Simulation summary

Al$_{4}$Ni$_{4}$Ru$_{3}$FeMn$_{4}$ (space group P$\bar{4}$3m) by HSE06 => magnetic moment 1.4 μB/atom
alpha-nickel molybdate, +0.8% biaxial strain parallel to (001) by HSE06 => a-axis lattice constant 9.675 Å, b 8.855 Å, unit cell dimension c 7.599 Å, density 4.897 g/cc, mean distance to the closest neighbouring atom 1.820 Å, shortest Ni nearest-neighbour distance 2.015 Å; vs expt.: NiMoO4 (C2/m): a = 9.592, b = 8.755, c = 7.655 Å (powder, X-ray diffraction, on the paper's own axes)
Hg$_{5}$Zn$_{3}$Se$_{4}$Te$_{4}$ (space group Cm), P1-type order, 50% pairs of dissimilar atoms by r2SCAN => density 7.054 g/cc, mean distance to the closest neighbouring atom 2.594 Å, a-axis lattice constant 15.29 Å, b 8.686 Å, unit cell dimension c 7.181 Å, angle β between the conventional lattice vectors a and c 90.20 degrees
zirconium hafnium platinum selenide (Zr$_{2}$Hf$_{2}$PtSe$_{10}$) (space group P3m1), ε_[11$\bar{2}$0] = +1.5%, uniaxial by HSE06 => calculated band gap 0.6 eV
K2HgSiTe4 (space group I-42m) by r2SCAN (remark: doubtful) => harmonic mean of the directional hole effective masses 0.763 m_0
Zr$_{6}$CN$_{4}$O (space group C2), -3% biaxial strain parallel to (001) by HSE06 => mean atomic volume 12 A^3/atom
BaIrF$_{6}$ (barium hexafluoroiridate(IV)) (space group R$\bar{3}$m) by LDA (remark: doubtful: it includes the strain energy of another functional's geometry) => formation energy -2.8 eV atom⁻¹
C$_{18}$H$_{4}$Cl$_{4}$As$_{4}$S$_{4}$ (space group P$\bar{1}$), ε_[001] = -1.5%, uniaxial by HSE12s+SOC => calculated smallest direct gap 1.445 eV
PbSb$_{2}$O$_{6}$ (lead metaantimonate) (space group P$\bar{3}$1m), ε_[1$\bar{1}$00] = -0.75%, uniaxial by LDA => harmonic mean of the directional hole effective masses 0.714 m_0, energy relative to the unstrained structure 0.361 meV/atom, σ (uniaxial, tension positive) -1.031 GPa
copper magnesium aluminum selenide (CuMgAlSe$_{3}$) (space group Cm), with the lattice vectors of CuCdAlSe$_{3}$ by B3LYP => calculated smallest direct gap 2.207 eV
InSbSTe2 (space group Imm2) by MACE-MPA-0 (machine-learned potential) => mean atomic volume 29 A^3/atom
Zn$_{4}$Sn$_{4}$Se$_{7}$Te (space group P3m1) by MS-PBEl => density of states N(E) averaged over approximately E$_{F}$ ± 0.4 eV 0.236 states/eV per atom
CSe$_{2}$ (carbon diselenide) (space group Pa$\bar{3}$) by HSE06 (remark: doubtful: it includes the strain energy of another functional's geometry) => energy relative to the Cmce phase 1060 meV/atom
hafnium cobalt phosphide (HfCo$_{2}$P$_{2}$) (space group I4/mmm) by WC => mean atomic volume 12 A^3/atom
magnesium manganese oxide (Mg$_{3}$MnO$_{4}$) (space group Pmmm), +1.6% biaxial strain parallel to (010) by LDA => highest spin moment of any atom 4.053 Bohr magnetons, magneto-crystalline anisotropy energy per atom (positive values indicate an easy axis) 0.012 meV/atom, magnetocrystalline anisotropy energy density (positive for an easy axis) 0.210 MJ/m³, orbital moment of the most magnetic element 0.003 Bohr magnetons, energy relative to the unstrained structure 4.411 meV/atom, average of the two in-plane principal stresses (tension taken as positive) 4.562 GPa
BaAl2TiO6 (space group R3), R3 order with 67% unlike pairs by rigid-ion Morse (force field) => incompressibility 96 GPa
β-oxygen (space group R$\bar{3}$m), at 1 GPa by LDA => highest spin moment of any atom 0.625 Bohr magnetons
strontium lutetium bismuth oxide (Sr$_{2}$LuBiO$_{6}$) (space group C2/m) by r2SCAN => incompressibility 135 GPa
Ru$_{5}$Ni$_{2}$Sn$_{4}$ intermetallic (space group P3m1) by PBEsol+DMFT => largest lasting magnetic moment of any d shell in the paramagnetic regime 0.744 Bohr magnetons, largest instantaneous d-electron local moment 1.719 Bohr magnetons, ratio of the quasiparticle effective mass to the band mass 1.612
Cu2SiSe2S (space group Cmc21) by r2SCAN => formation energy -0.4 eV atom⁻¹
Pb$_{3}$Mg$_{2}$Se$_{3}$S$_{2}$ (space group Imm2), ε_[100] = -1.5%, uniaxial by HSE06 => a-axis lattice constant 3.990 Å, b 5.928 Å, unit cell dimension c 20.93 Å, density 6.515 g/cc, mean distance to the closest neighbouring atom 2.760 Å, shortest Pb nearest-neighbour distance 2.824 Å
TaHf$_{2}$Cr$_{4}$Mo intermetallic (space group Pmmm) by PBEsol => mean atomic volume 15 A^3/atom
Hf$_{4}$Co$_{2}$Cu intermetallic (space group R$\bar{3}$m) by PBEsol => mean atomic volume 17 A^3/atom
FePSe (space group P2$_{1}$/c) by GAM => harmonic mean of the directional hole effective masses 0.935 m_0
FePt$_{2}$Ni intermetallic (space group P4/mmm), -1.5% biaxial strain parallel to (001) by PBEsol => magnetic moment 1.2 μB/atom
Ta6FeBi2 (space group P-62m) by HSE06 => calculated band gap 0.0 eV
K$_{5}$H$_{4}$Cl (space group R$\bar{3}$m) by vdW-DF3-opt2 (remark: doubtful) => electron effective mass 0.52 m_0
ScAuHg (space group P4/mmm), on the lattice of ScAuAg by r2SCAN => stiffness matrix element C33 213.3 GPa, stiffness matrix element C44 55.55 GPa, Poisson's ratio (Hill) 0.375
ZrPt2Se3Te3 (space group P3m1) by r²SCAN+D3(BJ) => stiffness matrix element C33 34.91 GPa, stiffness matrix element C44 24.11 GPa, Poisson's ratio (Hill) 0.227
Zr$_{8}$Pt intermetallic (space group I4/mmm), with the lattice vectors of Ta$_{8}$Pt by PBEsol => density of states N(E) averaged over approximately E$_{F}$ ± 0.2 eV 1.314 states/eV per atom
C2H8CdI2N4Se2 (space group P21/c), on the lattice of C2H8CdI2N4S2 by HSE06+D3 => mean distance to the closest neighbouring atom 1.401 Å, mean radius of the first coordination shell around the selenium site 1.874 Å
HfMo3N2 (space group P4mm) by r2SCAN => density 10.93 g/cc, mean distance to the closest neighbouring atom 2.169 Å, a-axis lattice constant 3.108 Å, unit cell dimension c 7.777 Å, mean radius of the first coordination shell around the molybdenum site 2.195 Å